formula & symmetry & system & method & remark & result & measured \\
\hline
BeCrS7Y3 & P63 & - & DFT-HSE06 & not the ground state & computed widest band gap in the vicinity of the Fermi level 1.895 eV; computed highest occupied to lowest unoccupied eigenvalue gap 1.895 eV; max. atomic spin moment m_s 3.020 Bohr magnetons & - \\
Na4TlI5 & Immm & Cd substituting for Na (site 1 of 2), 1 in 12 & r2SCAN+rVV10 & - & computed widest band gap in the vicinity of the Fermi level 1.536 eV; computed highest occupied to lowest unoccupied eigenvalue gap 0.519 eV & - \\
Cl4F2SnTl2 & C2/m & substitutional Hg impurity at the Tl site, 1 out of 8 & PBEsol0 & - & computed highest occupied to lowest unoccupied eigenvalue gap 1.888 eV; M_tot per cell 1 Bohr magnetons; max. atomic spin moment m_s 0.489 Bohr magnetons & - \\
FeO6Sr2Ta & Fm-3m & substitutional P impurity at the O site, 1 out of 24 & DFT-HSE06 & not the ground state & computed widest band gap in the vicinity of the Fermi level 1.088 eV; computed highest occupied to lowest unoccupied eigenvalue gap 1.088 eV; M_tot per cell 19 Bohr magnetons; max. atomic spin moment m_s 4.163 Bohr magnetons & FeO6Sr2Ta (alloy, Pnma): band gap 2.08 eV (nanostructure, diffuse reflectance) \\
BaCoF6(11-20) slab & R-3m & slab thickness = 3.6 Å & r2SCAN+SOC & - & electron affinity 7.67 eV & - \\
Hf2Ti2VSe10 & C2/m & - & r2SCAN+D3(BJ) & - & cell volume per atom 22.9 Å3/atom & - \\
BClH4Na2O4 & P4/nmm & - & DFT-HSE06 & - & computed band gap E_g 6.61 eV & - \\
Mo5Ti2V & I4/mmm & substitutional Ta impurity at the vanadium site, 1 out of 4 & DFT-PBEsol & - & average DOS within approximately ±0.4 eV of the Fermi level 0.997 states/eV per atom & - \\